First-principles data

DFT (r2SCAN) predicts that VNi4Pt in P21/m has an electronic density of states at the Fermi level N(E_F) of 0.92 per eV per atom.
DFT (r2SCAN) gives tetragonal Cu2O5Sc2Se2Sr3 in I4/mmm, #139 a r2SCAN-calculated gap in the absence of spin-orbit effects of 2.01 eV. Experiment gives Cu2O5Sc2Se2Sr3 (I4/mmm) a band gap of 2.9 eV.
r²SCAN+rVV10 predicts that orthorhombic AuO4Te in Cmmm, #65 has an electronic density of states at the Fermi level N(E_F) of 0.37 per eV per atom.
r²SCAN+rVV10 predicts that monoclinic Br8Li2Pb3 in C2/m, #12 has a first-neighbor distance r(Li–Br) of 2.52 Å and a first-neighbor distance r(Pb–Br) of 2.97 Å.
r²SCAN+rVV10 shifted to the HSE06 gap gives orthorhombic SSeSn in Pmn2_1, #31 a calculated E_onset − E_g of 0.66 eV, a direct absorption edge (α = 10 μm⁻¹) of 2.57 eV, an optical absorption coefficient for vertical transitions at a wavelength of 589 nm of 1.6 per μm and a maximum theoretical PV efficiency for a 0.5-micrometer-thick absorber (direct absorption only) of 15.4 %.
r²SCAN+rVV10 predicts that orthorhombic (NH4)2Cd3(SO4)3(OH)2·2H2O in Cmc2_1, #36 has an electron effective mass m* of 0.55 m₀.
DFT (r2SCAN) gives monoclinic CrMo2S4 in C2/c, #15 a spontaneous magnetization of 0.40 T and a P(E_F) of 100 %.
r²SCAN+rVV10 predicts that triclinic C9H10O4 in P-1, #2 has an elastic constant C44 of 6.4 GPa, an elastic constant C55 of 13.5 GPa, an elastic constant C66 of 11.5 GPa, an elastic constant C14 of 0.1 GPa, an elastic constant C15 of 14.9 GPa and an elastic constant C16 of 4.0 GPa.